r²SCAN+rVV10 gives Pd$_5$Ta [C2/m] a D(E) averaged from about 0.2 eV below to about 0.2 eV above E$_F$ of 0.449 states/eV per atom. In the lab, unstrained Nb2O5 (amorphous) shows a static permittivity of 41.4 (ac value). r²SCAN+D3(BJ) gives Nb$_2$O$_5$ [C2/m] (ε_[001] = +3%, uniaxial) an ε(0) of 46.5. GFN1-xTB (tight binding) predicts that AsGaInP [P$\bar{4}$m2] (ε_[001] = +0.75%, uniaxial) has an energy difference ΔE with respect to the unstrained lattice of 0.217 meV/atom and a σ$_{uniaxial}$ (tensile > 0) of 0.385 GPa. optB88-vdW predicts that ZrTaSi [I4/mmm] has a lowest optical phonon frequency at Γ (imaginary shown as negative) of 130.2 cm-1. r2SCAN predicts that I$_2$Lu$_2$Pb [R$\bar{3}$m] ((0001) in-plane biaxial strain of -0.75%) has a calculated E$_g$ of 0.20 eV. HSE06 predicts that CsH$_2$I [Pmmn] ((001) in-plane biaxial strain of +1.6%) has a calculated E$_g$ of 5.46 eV. r2SCAN gives LaOTi [P4/nmm] a calculated E$_g$ of 0.00 eV. HSE06+D3(BJ) gives Br$_2$NbSe$_2$ [P$\bar{1}$] a calculated minimum direct band gap of 1.865 eV. HSE06 gives Ca$_5$OSb$_2$Te [P4/mmm] an average volume per atom of 27.4 Å^3/atom. As measured, O6V2Zn (C2) has a density of 4350 kg/m³. r2SCAN predicts that O$_6$V$_2$Zn [Amm2] has a lattice constant a of 5.144 Å, a cell length b of 5.379 Å, a c of 9.646 Å, a ρ$_{calc}$ of 3.276 g cm⁻³, a nearest-neighbor distance averaged over all atoms of 1.746 Å and a smallest first-neighbour distance of vanadium of 1.570 Å. HSE06 predicts that Ca2La2Al3GaSi4 [Cm] has a formation enthalpy of -0.56 eV atom⁻¹. HSE06 predicts that Bi$_2$PtZr$_6$ [P$\bar{6}$2m] has a D(E) averaged from about 0.4 eV below to about 0.4 eV above E$_F$ of 0.506 states/eV per atom, a VRH shear modulus G of 64.97 GPa, an isotropic Young's modulus in the Voigt–Reuss–Hill (VRH) scheme of 165.0 GPa, an elastic stiffness constant C$_{11}$ of 205.5 GPa, an elastic stiffness constant C$_{12}$ of 86.70 GPa and an elastic stiffness constant C$_{13}$ of 80.09 GPa. In experiments on S3Zr (P21/m), a = 5.124, b = 3.624, c = 8.98 Å (diffraction, on the paper's own axes) and the density is 3.66 g/cm³ (monoclinic, 298 K). r²SCAN+D3(BJ) predicts that S$_3$Zr [P2$_1$/m] has a lattice constant a of 5.134 Å, a cell length b of 3.633 Å, a c of 8.984 Å, a ρ$_{calc}$ of 3.744 g cm⁻³, a nearest-neighbor distance averaged over all atoms of 2.332 Å and a conventional unit cell angle β of 97.27 deg. PET-OMAD-S (machine-learned potential) predicts that As$_4$Ba$_3$P$_2$Sr$_3$ [P$\bar{6}$2m] has an elastic stiffness constant C$_{44}$ of 25.60 GPa, a Poisson's ratio from the Hill-averaged bulk and shear moduli of 0.280, a polycrystalline longitudinal sound velocity of 3.832 km/s, a transverse elastic wave velocity in the polycrystal of 2.118 km/s and a Θ$_D$ (elastic) of 222.6 K. HISS predicts that B11 AgTi (remark: doubtful) has an average band velocity magnitude at E$_F$ of 4.511 10⁵ m/s. AM05 gives HfZnNi [I4mm] a D(E) averaged from about 0.2 eV below to about 0.2 eV above E$_F$ of 0.628 states/eV per atom and an average band velocity magnitude at E$_F$ of 2.495 10⁵ m/s. LDA predicts that GaAl2P3 [P3m1] has a calculated E$_g$ of 1.40 eV. PBEsol+D3(BJ) gives CaH$_6$LuNa [P$\bar{6}$] (at 10 GPa) a lowest optical phonon frequency at Γ (imaginary shown as negative) of 104.0 cm-1. r²SCAN+D3(BJ)-ATM predicts that Bi$_2$Se$_6$Sr$_3$ [R$\bar{3}$m] (ε_[1$\bar{1}$00] = -1%, uniaxial) has an average volume per atom of 29.8 Å^3/atom. PBEsol gives BaHOCl [P63mc] (on the lattice of BaHOBr) a lowest optical phonon frequency at Γ (imaginary shown as negative) of 21.41 cm-1, an average high-frequency dielectric constant of 2.762, a long-wavelength index of refraction (isotropic average) of 1.662 and a birefringence (n$_e$ − n$_o$) of -0.034. HSE12 gives NbMo2W [Ama2] a D(E) averaged from about 0.4 eV below to about 0.4 eV above E$_F$ of 0.493 states/eV per atom and an ω$_{max}$(Γ) of the simulation cell of 291.0 cm-1. PBEsol predicts that As$_7$B$_2$Ga$_2$In$_3$ [R3m] has an average volume per atom of 22.3 Å^3/atom. PBEsol gives Mg$_2$S$_5$Zn$_3$ [I$\bar{4}$m2] an ε(0) of 8.1. r2SCAN gives CdS$_4$Se$_2$Zn$_5$ [P3m1] a harmonic mean of the directional hole effective masses of 0.410 m_0.